Computed values

Q: What does PET-OMat-S (machine-learned potential) give for Zn2SeTe (P3m1)?
A: The heat of formation is -0.57 eV per atom.

Task: estimate the DFT-PBEsol result for ordered Hg₀.₅Zn₀.₅Se₀.₅Te₀.₅ (P3m1).
Answer: cell volume per atom 28.3 Å3/atom

Q: What does DFT-r2SCAN give for TaMoNbWN4 (Pmm2)?
A: The distance from Nb to its farthest first-shell neighbor is 2.225 angstrom.

Q: What does DFT-r2SCAN give for ordered Mg₀.₅Cd₀.₅S₀.₂₅Se₀.₂₅Te₀.₅ (Pmm2) (+1% biaxial strain in the (001) plane)?
A: The distance from Mg to its farthest first-shell neighbor is 2.779 angstrom and the relative change in the (001) interplanar spacing is -1.481 %.

Q: What does DFT-PBE give for CaCu5-type Co₅Y (+1.5% biaxial strain in the (0001) plane)?
A: The magnetic moment is 1.18 Bohr magnetons per atom.
Measurements on unstrained Co5Y (CaCu5 type, P6/mmm) find a saturation moment per atom of 1.37 μB (1.4 K).

Task: estimate the PET-OMAD-S (machine-learned potential) result for GeSi₃WZr (Amm2).
Answer: bulk modulus B0 161 GPa

Task: estimate the DFT-PBE result for ClO₄Y₃ (P4/mmm).
Answer: calculated lowest direct bandgap 2.141 eV

Task: estimate the SCAN result for MnNbZr (Imma).
Answer: magnetic moment 0.30 Bohr magnetons per atom

Task: estimate the DFT-PBEsol result for Ge₂Na (P-3m1).
Answer: cell volume per atom 23.5 Å3/atom

Q: What does PBE+D3 give for AgLiCl2 (R-3m) (-0.5% uniaxial strain along [0001]) (remark: without LO-TO splitting)?
A: The highest-frequency Γ mode without LO–TO splitting is 315 cm^-1.

Task: estimate the PET-OMAD-S+D3(BJ) (machine-learned potential) result for RbBaI3 (Pnma).
Answer: shear modulus (VRH average) 7.02 GPa, VRH-averaged elastic modulus E 18.27 GPa, Poisson's ratio (Hill) 0.302, aggregate compressional wave velocity VP 2.260 km/s, polycrystalline shear wave velocity 1.204 km/s and Debye temperature (elastic) 115.8 K

Q: What does HSE06@PBE give for a free-standing 2D crystal of SSeSn?
A: The calculated energy band gap is 1.64 eV.

Task: estimate the PBEsol+D3(BJ) result for AgI (Fm-3m).
Answer: cell volume per atom 25.5 Å3/atom
In the lab, AgI (P6mm) shows a volume of 34.45 Å³/atom (diffraction).

Task: estimate the DFT-PBEsol result for ordered In₀.₇₅Ga₀.₂₅Sb₀.₅P₀.₅ (Cmm2) (at 1 GPa).
Answer: distance from Ga to its farthest first-shell neighbor 2.618 angstrom and volume change -1.732 %

Q: What does WC give for BaNi2GeSi (I4mm) (remark: doubtful: it includes the strain energy of another functional's geometry)?
A: The heat of formation is -0.50 eV per atom.

Q: What does PBE0@PBE give for Al3As2Sb (P3m1) (-0.5% biaxial strain in the (0001) plane)?
A: The calculated lowest direct bandgap is 1.763 eV.

Task: estimate the PBE+D3(BJ) result for beta-In₂Se₃.
Answer: cell volume per atom 24.8 Å3/atom
Experimentally, it has a volume of 27.85 Å³/atom (diffraction).

Q: What does DFT-PBEsol give for Mo₃W₄ (Fmm2) (-1.5% biaxial strain in the (001) plane)?
A: The density of states within about 0.2 eV of the Fermi energy is 0.539 states/eV per atom, the energy difference ΔE with respect to the unstrained lattice is 11.96 meV/atom and the ⟨σ∥⟩ (tension positive) is -8.399 GPa.

Q: What does optB88-vdW give for MoVS4 (P-6m2)?
A: The cell volume per atom is 18.0 Å3/atom.

Task: estimate the DFT-PBEsol result for GaSb3Se2Te4 (Cm).
Answer: mean distance d_avg of the 6 nearest atoms from the Ga site 2.925 angstrom

Task: estimate the rev-vdW-DF2 result for FeI₂ (P-3m1) (-4.5% biaxial strain in the (0001) plane, other dimensions held).
Answer: highest spin magnetic moment among all atomic sites 3.272 Bohr magnetons, energy difference ΔE with respect to the unstrained lattice 30.81 meV/atom and ⟨σ∥⟩ (tension positive) -4.033 GPa
Experimentally, unstrained FeI2 (P-3m1) has an ordered moment of 3.7 μB (for Fe).

Task: estimate the DFT (LDA) result for Ag₉BiInSn (P3m1) (remark: doubtful: it includes the strain energy of another functional's geometry).
Answer: heat of formation 0.07 eV per atom

Q: What does DFT-PBEsol give for AgCo₂Ir (Pmm2)?
A: The magnetic moment is 1.01 Bohr magnetons per atom.

Task: estimate the DFT-r2SCAN result for ordered Ta₀.₅Nb₀.₅Ru (P4mm) (+1.5% biaxial strain in the (110) plane) (remark: doubtful).
Answer: energy difference ΔE with respect to the unstrained lattice 6.836 meV/atom

Q: What does DFT-PBEsol give for NSc (Fm-3m) (+2% uniaxial strain along [111])?
A: The calculated energy band gap is 0.00 eV.
In the lab, unstrained NSc (Fm-3m) shows a band gap of 0.9 eV.

Task: estimate the DFT (LDA) result for matlockite (ClFPb) (-4.5% uniaxial strain along [001], other dimensions held).
Answer: calculated energy band gap 3.29 eV
In the lab, unstrained ClFPb (P4/nmm) shows a band gap of 5.2 eV (single crystal, reflection spectroscopy).

Q: What does PBE+D3(BJ) give for Mo4S5Se3 (Pm) (+0.8% biaxial strain in the (001) plane)?
A: The calculated lowest direct bandgap is 1.234 eV.

Task: estimate the DFT-PBEsol result for C₆MoTi₅ (C2/m).
Answer: calculated energy band gap 0.00 eV

Q: What does SevenNet-0 (machine-learned potential) give for AgNiSn₂ (P-3m1)?
A: The shear modulus (VRH average) is 21.28 GPa, the VRH-averaged elastic modulus E is 58.93 GPa, the elastic constant C11 is 116.1 GPa, the elastic constant C12 is 77.34 GPa, the elastic constant C13 is 70.72 GPa and the elastic constant C33 is 100.2 GPa.

Q: What does DFT (LDA) give for Cu2S (Pn-3m) (-1.5% biaxial strain in the (001) plane)?
A: The calculated energy band gap is 1.16 eV.
Measurements on Cu2S (P21/c) find a band gap of 1.2 eV (p-type).

Q: What does SevenNet-0+D3(BJ) (machine-learned potential) give for ordered Zr₀.₅Ti₀.₅SSe (P3m1)?
A: The heat of formation is -1.36 eV per atom.

Q: What does PBE+D3 give for wurtzite GaP (remark: doubtful: it includes the strain energy of another functional's geometry)?
A: The heat of formation is -0.44 eV per atom.
Measurements on GaP (sphalerite, F-43m) find a formation enthalpy of -24.4 kcal/mol (298 K, dissociation pressure).